According to SevenNet-l3i5 (machine-learned potential), Ge$_{3}$Si$_{7}$ (Imm2, #44) (uniaxially strained by +1% along [010], zero transverse strain) (remark: without LO-TO splitting) has an ω$_{max}$(Γ) of 439 cm-1. When Ge3Si7 (alloy, Fd-3m) is measured, the highest zone-centre phonon is 499 cm⁻¹ (film, Raman).

At the PBEsol level, Rb$_{4}$ClBr$_{3}$ (Pm$\bar{3}$m, #221) (-1.2% uniaxial strain parallel to [110]) (remark: without LO-TO splitting) shows an ω$_{max}$(Γ) of 98 cm-1.

According to PBEsol, CuAgPt$_{2}$ (P4mm, #99) (remark: without LO-TO splitting) has an ω$_{max}$(Γ) of 224 cm-1.

At the r2SCAN+D3(BJ) level, 1T-NbTe$_{2}$ (-1.5% uniaxial strain parallel to [1$\bar{1}$00]) (remark: without LO-TO splitting) shows an ω$_{max}$(Γ) of 267 cm-1. When unstrained NbTe2 (monoclinic distorted 1T, C2/m) is measured, the highest zone-centre phonon is 254.1 cm⁻¹ (Raman spectroscopy).

At the PBEsol level, Cu$_{5}$S$_{2}$SeTe$_{2}$ (R3m, #160) (remark: without LO-TO splitting) shows an ω$_{max}$(Γ) of 348 cm-1.

According to PBEsol, Al$_{2}$PAs (I$\bar{4}$2d, #122) (remark: without LO-TO splitting) has an ω$_{max}$(Γ) of 424 cm-1.

According to PBEsol, BiZrLa (P4/nmm, #129) (remark: without LO-TO splitting) has an ω$_{max}$(Γ) of 199 cm-1.

According to r²SCAN, Sn$_{3}$Ge$_{2}$Si$_{3}$ (P3m1, #156) (under 0.5 GPa pressure) (remark: without LO-TO splitting) has an ω$_{max}$(Γ) of 374 cm-1.

At the r²SCAN level, SnMg$_{2}$SiN$_{4}$ (I$\bar{4}$2m, #121) (under 15 GPa pressure) (remark: without LO-TO splitting) shows an ω$_{max}$(Γ) of 869 cm-1.

According to PBEsol, Ga$_{2}$PBi (P3m1, #156) (remark: without LO-TO splitting) has an ω$_{max}$(Γ) of 328 cm-1.

According to MACE-MPA-0 (machine-learned potential), CuIn2AsSe2 (I-4m2) (+1.5% biaxial strain in the (001) plane) (remark: without LO-TO splitting) has an ω$_{max}$(Γ) of 213 cm-1.

According to PBEsol, Ga$_{3}$InP$_{2}$Sb$_{2}$ (Amm2, #38) (at the lattice parameters of InGa$_{3}$P$_{2}$As$_{2}$) (remark: without LO-TO splitting) has an ω$_{max}$(Γ) of 371 cm-1.

According to PBEsol, MnCo3 (R-3m) (on the lattice of RuCo3) (remark: doubtful; without LO-TO splitting) has an ω$_{max}$(Γ) of 216 cm-1.

According to r²SCAN, AlIn$_{3}$NAs$_{3}$ (Cm, #8) (remark: without LO-TO splitting) has an ω$_{max}$(Γ) of 606 cm-1.

According to HSE06, AlZn$_{3}$Mg$_{2}$ (R$\bar{3}$m, #166) (+1.6% biaxial strain parallel to (0001)) (remark: doubtful: the k-mesh, or the interpolation on it, may be too coarse; without LO-TO splitting) has an ω$_{max}$(Γ) of 348 cm-1.

At the PET-OMAD-S (machine-learned potential) level, Sc$_{2}$O$_{2}$Te (P$\bar{3}$m1, #164) (remark: without LO-TO splitting) shows an ω$_{max}$(Γ) of 475 cm-1.

At the PET-OMAD-S+D3(BJ) (machine-learned potential) level, In4GaAlP6 (P3m1) (remark: without LO-TO splitting) shows an ω$_{max}$(Γ) of 439 cm-1.

At the PET-OMat-S (machine-learned potential) level, Zr4N (Cmmm) (remark: without LO-TO splitting) shows an ω$_{max}$(Γ) of 493 cm-1.

According to MACE-MPA-0 (machine-learned potential), FeAs2 (Pnnm) (remark: without LO-TO splitting) has an ω$_{max}$(Γ) of 267 cm-1.

According to r²SCAN, Al$_{2}$Ag$_{2}$Mg (C2/m, #12) (+2.4% biaxial strain parallel to (001)) (remark: without LO-TO splitting) has an ω$_{max}$(Γ) of 309 cm-1.

At the r²SCAN level, ZrHf$_{3}$S$_{8}$ (C2/m, #12) (remark: without LO-TO splitting) shows an ω$_{max}$(Γ) of 412 cm-1.

According to HSE06, ilmenite-type MnNaCl$_{3}$ (+1.5% biaxial strain parallel to (11$\bar{2}$0)) (remark: without LO-TO splitting) has an ω$_{max}$(Γ) of 233 cm-1.

According to r²SCAN, SrAlB2O6 (R-3) (on the lattice of SrInB2O6) (remark: without LO-TO splitting) has an ω$_{max}$(Γ) of 1218 cm-1.

According to PET-OMat-S (machine-learned potential), Hf$_{4}$SiC$_{2}$As (P$\bar{6}$m2, #187) (remark: without LO-TO splitting) has an ω$_{max}$(Γ) of 551 cm-1.